First-principles data

hexagonal B₄P₃N (space group P6₃mc) / GFN1-xTB (tight binding) / calculated band gap: 2.31 eV
trigonal Ru-Ir-Co compound Ru₂Ir₅Co₅ (space group P3m1), Pt replacing Ru (Pt_Ru) (next to 6 Co and 6 Ru), 25% Pt / PBEsol / density of states within about 0.4 eV of the Fermi energy: 1.152 states/eV per atom / DOS spin polarization near EF: -6.23 % / total magnetization of the cell: 15.74 μ_B / largest local spin magnetic moment μ_spin: 1.849 μ_B
tetragonal ordered Mg₀.₂₅Cd₀.₅Zn₀.₂₅Se (space group I-4), neutral Cd monovacancy (V_Cd) (site 2 of 2), 32-atom cell / PBEsol+D3 (remark: doubtful: the moment doesn't fit the electron count, so bands are partly filled on this k-mesh) / total magnetization of the cell: 1.186 μ_B / largest local spin magnetic moment μ_spin: 0.273 μ_B
Ti2SiGe (space group C2/m), (100) surface, 4.3 Å film / LDA (remark: doubtful: it includes the strain energy of another functional's geometry) / surface energy per unit area: 1.22 J m⁻²
Mg₂Y Laves phase / PBEsol / density of states within about 0.4 eV of the Fermi energy: 1.114 states/eV per atom
WMoO6 (space group Pmn21), sheet, 3 layers / r2SCAN+rVV10 / hole conductivity effective mass (directional harmonic mean): 1.153 m_0
LaYSi (space group I4/mmm), neutral Y vacancy, 30-atom cell / PBEsol / mean radial displacement of the defect's first coordination shell (positive outward): -0.151 angstrom / maximum atomic displacement in the host lattice: 0.595 angstrom
rhombohedral KZn₂BO₃Cl₂ (space group R32), Se replacing Cl (Se_Cl), 1 in 8 / PBE (remark: doubtful: it includes the strain energy of another functional's geometry) / substitution energy: 2.98 eV
rhombohedral chromium tribromide (CrBr₃) (space group R-3), 2D form, 2 layers / LAK / ionization potential: 7.09 eV
orthorhombic thallium tantalum sulfide (TlTaS₃) (space group Pnma), (010) surface, 5.2 Å film / rev-vdW-DF2 / calculated smallest direct gap: 1.280 eV [measured: bulk TlTaS3 (chain structure of edge-sharing double octahedra, Pnma): band gap = 0.78 eV (powder, optical measurement)]
SnGe2SiO8 (space group Pmmm) / MACE-MPA-0+D3(BJ) (machine-learned potential) / B0: 219 GPa
monoclinic ordered W₀.₅Mo₀.₅SeTe (space group Cm) / rev-vdW-DF2 / E_f: -0.38 eV atom⁻¹